When a two-dimensional (2D) nanosheet of WSeTe is calculated with DFT (PBE) (remark: doubtful), the ionization potential is 5.27 eV.
We ran DFT (PBEsol) on LaYTi2O6 (P4/mmm) and found that its density of states within about 0.2 eV of the Fermi energy is 0.391 states/eV per atom.
We ran WC on rhombohedral potassium metaniobate and found that its Voigt–Reuss–Hill shear modulus is 58.10 GPa, its Young's modulus (Voigt–Reuss–Hill average) is 153.8 GPa, its isotropic Poisson ratio (VRH) is 0.323, its longitudinal sound speed in the polycrystalline material is 6.915 km/s, its polycrystalline transverse sound velocity is 3.534 km/s and its Debye temperature from elastic constants is 503.3 K.
We ran MACE-MPA-0 (machine-learned potential) on monostrontium ruthenate (SrRuO3) (Pnma, orthorhombic) and found that its volume is 12.5 Å³ per atom. Experimentally, it has a volume of 12.08 Å³/atom (diffraction).
When cubic potassium chlorostannate (+2% [111] uniaxial strain, lateral dimensions fixed) is calculated with DFT (r2SCAN), the mean nearest-neighbour (NN) spacing is 2.687 Å, the distance from tin to the closest atom in its first coordination shell is 2.444 Å and the longest Sn bond length in the first coordination shell is 2.444 Å.
When LaRhSi3 (I4mm) (on the lattice of LaRhGe3) is calculated with DFT (PBEsol), the mean nearest-neighbour (NN) spacing is 2.585 Å and the average first-shell bond length around the Si site is 2.546 Å.
We ran DFT (r2SCAN) on Zr2Pb3O7 (I4/mmm, tetragonal) and found that its hole eff. mass (directional harmonic avg.) is 0.566 m_0.
We ran r2SCAN+D3(BJ) on SbGaSe2Te (C2/m) (+3% biaxial strain in the (100) plane) and found that its lattice parameter along the a axis is 18.70 Å, its b is 4.040 Å, its c is 7.141 Å, its ρ is 5.909 g/cm³, its mean nearest-neighbour (NN) spacing is 2.708 Å and its distance from selenium to the closest atom in its first coordination shell is 2.563 Å.